When Hf2ZrTi3N6 (space group Cm) (biaxially strained by -2% in the (001) plane) is calculated with PBEsol, the a is 13.24 Å, the lattice parameter b is 3.042 Å, the c-axis lattice parameter is 6.267 Å, the density is 9.114 g/cm³, the average nearest-neighbor distance is 2.098 Å and the minimum first-shell distance around Ti is 2.035 Å.
We ran PBEsol on LaNbSe4 (space group P-4m2) (at 3 GPa) and found that its a is 4.546 Å, its c-axis lattice parameter is 6.977 Å, its density is 6.307 g/cm³, its average nearest-neighbor distance is 2.727 Å, its minimum first-shell distance around Se is 2.592 Å and its longest Se–neighbour distance in the first coordination sphere is 3.254 Å.
We ran rVV10 on GeBi2Te4 (space group R-3m) (P = 8 GPa) and found that its a is 4.229 Å, its c-axis lattice parameter is 39.72 Å, its density is 8.108 g/cm³, its average nearest-neighbor distance is 2.984 Å, its minimum first-shell distance around Ge is 2.925 Å and its longest Ge–neighbour distance in the first coordination sphere is 2.925 Å. In experiments on GeBi2Te4 (R-3m) at ambient pressure, a = 4.318, c = 41.217 Å (300 K, powder XRD). In experiments on GeBi2Te4 (trigonal, R-3m) at ambient pressure, the density is 7.512 g/cm³ (X-ray density).
We ran PBE on SmV4P2 (space group P42/mnm) and found that its a is 7.938 Å and its c-axis lattice parameter is 3.407 Å.
We ran PBE on LuCoMnO4 (space group R3m) (biaxially strained by -1.5% in the (0001) plane) and found that its a is 3.397 Å, its c-axis lattice parameter is 25.15 Å, its density is 6.992 g/cm³, its average nearest-neighbor distance is 1.986 Å, its minimum first-shell distance around O is 1.928 Å and its longest O–neighbour distance in the first coordination sphere is 2.019 Å.
We ran PBEsol on CdZn5Se3Te3 (space group P3m1) and found that its a is 4.170 Å, its c-axis lattice parameter is 20.73 Å, its density is 5.632 g/cm³ and its average nearest-neighbor distance is 2.519 Å.
We ran r²SCAN+D3(BJ) on HfSSe (space group R3m) (uniaxial strain ε = -2.4% along [1-100]) and found that its a is 3.525 Å, its c-axis lattice parameter is 19.11 Å, its density is 6.902 g/cm³, its average nearest-neighbor distance is 2.576 Å, its minimum first-shell distance around Hf is 2.531 Å and its longest Hf–neighbour distance in the first coordination sphere is 2.681 Å.
When CdI2-type HfSe2 (biaxially strained by -4.5% in the (0001) plane) is calculated with PBE+D3(BJ), the a is 3.549 Å, the c-axis lattice parameter is 6.178 Å, the density is 8.292 g/cm³, the average nearest-neighbor distance is 2.639 Å, the minimum first-shell distance around Hf is 2.639 Å and the longest Hf–neighbour distance in the first coordination sphere is 2.639 Å. Experimentally, unstrained HfSe2 (P-3m1) has a density of 7.46 g/cm³. Experimentally, unstrained HfSe2 (octahedral coordination, P-3m1) has a = 3.748, c = 6.159 Å.
We ran PBE on Sr2Zr2OSe5 (space group Amm2) (at 1.5 GPa) and found that its a is 6.207 Å, its lattice parameter b is 7.129 Å, its c-axis lattice parameter is 11.74 Å, its density is 4.914 g/cm³, its average nearest-neighbor distance is 2.598 Å and its minimum first-shell distance around Sr is 3.177 Å.
We ran PBE on ScSb3Se3Te3 (space group Cm) (P = 1 GPa) and found that its a is 14.27 Å, its lattice parameter b is 4.030 Å, its c-axis lattice parameter is 10.55 Å, its density is 5.643 g/cm³, its average nearest-neighbor distance is 2.757 Å and its minimum first-shell distance around Sb is 2.734 Å.
We ran PBE on η-Mo4Ni2C and found that its a is 11.28 Å.
When RbMoRuAs2 (space group I-4m2) is calculated with PBE, the a is 3.892 Å, the c-axis lattice parameter is 15.50 Å, the density is 6.116 g/cm³, the average nearest-neighbor distance is 2.743 Å, the minimum first-shell distance around Rb is 3.548 Å and the longest Rb–neighbour distance in the first coordination sphere is 4.336 Å.
When AlB6N6P (space group Fmm2) is calculated with PBE+D3(BJ), the a is 2.650 Å, the lattice parameter b is 6.760 Å, the c-axis lattice parameter is 33.20 Å, the density is 2.310 g/cm³ and the average nearest-neighbor distance is 1.490 Å.
We ran PBE on Fe2Co2PtNi (space group P4mm) (biaxially strained by +1.2% in the (001) plane) and found that its a is 2.904 Å, its c-axis lattice parameter is 8.687 Å, its density is 10.96 g/cm³, its average nearest-neighbor distance is 2.463 Å, its minimum first-shell distance around Fe is 2.404 Å and its longest Fe–neighbour distance in the first coordination sphere is 2.497 Å.
When TiAu2 (space group I4/mmm) (biaxially strained by -0.8% in the (001) plane) is calculated with PBEsol, the a is 3.386 Å, the c-axis lattice parameter is 8.517 Å, the density is 15.03 g/cm³, the average nearest-neighbor distance is 2.774 Å, the minimum first-shell distance around Ti is 2.774 Å and the longest Ti–neighbour distance in the first coordination sphere is 2.857 Å. In the lab, unstrained TiAu2 (I4/mmm) shows a = 3.419 Å.
When NiHfF6 (space group Fm-3m) is calculated with PBE, the a is 8.051 Å, the density is 4.469 g/cm³ and the average nearest-neighbor distance is 2.009 Å.
When TiSi3C4 (space group P-4m2) (-1.2% uniaxial strain along [001]) is calculated with PBEsol, the a is 3.138 Å, the c-axis lattice parameter is 8.871 Å, the density is 3.426 g/cm³, the average nearest-neighbor distance is 1.903 Å, the minimum first-shell distance around Ti is 2.005 Å and the longest Ti–neighbour distance in the first coordination sphere is 2.005 Å.
We ran rev-vdW-DF2 on WMoP2Br2 (space group P-6m2) (P = 1.5 GPa) and found that its a is 3.206 Å, its c-axis lattice parameter is 12.30 Å, its density is 7.604 g/cm³, its average nearest-neighbor distance is 2.546 Å, its minimum first-shell distance around Mo is 2.637 Å and its longest Mo–neighbour distance in the first coordination sphere is 2.637 Å.
We ran PBEsol on PbHfO2S (space group Pmm2) and found that its a is 4.087 Å, its lattice parameter b is 5.102 Å, its c-axis lattice parameter is 4.087 Å, its density is 8.764 g/cm³, its average nearest-neighbor distance is 2.313 Å and its minimum first-shell distance around O is 2.043 Å.
We ran PBE on CsRbPtCl6 (space group F-43m) (P = 6 GPa) and found that its a is 9.517 Å, its density is 4.825 g/cm³, its average nearest-neighbor distance is 2.559 Å, its minimum first-shell distance around Cs is 3.365 Å, its longest Cs–neighbour distance in the first coordination sphere is 3.365 Å and its volume change is -23.25 %.
We ran PBEsol on Ba3Pb3Nb4S16 (space group C2/m) and found that its a is 17.73 Å, its lattice parameter b is 6.810 Å, its c-axis lattice parameter is 12.32 Å, its density is 4.497 g/cm³, its average nearest-neighbor distance is 2.419 Å and its ∠(a, c) of the conventional cell is 107.8 degrees.
We ran PBE on Y10FeIn3 (space group P63/mmc) and found that its a is 9.744 Å and its c-axis lattice parameter is 9.690 Å.
We ran PBEsol on Ba2CaAs2 (space group Cmc21) (biaxially strained by +3.6% in the (001) plane) and found that its a is 4.880 Å, its lattice parameter b is 18.46 Å, its c-axis lattice parameter is 7.910 Å, its density is 4.330 g/cm³, its average nearest-neighbor distance is 3.057 Å and its minimum first-shell distance around Ca is 2.912 Å.
When YSc2InN4 (space group I-4m2) (biaxially strained by +1% in the (001) plane) is calculated with PBE, the a is 4.725 Å, the c-axis lattice parameter is 9.274 Å, the density is 5.608 g/cm³, the average nearest-neighbor distance is 2.261 Å, the minimum first-shell distance around N is 2.214 Å and the longest N–neighbour distance in the first coordination sphere is 2.423 Å.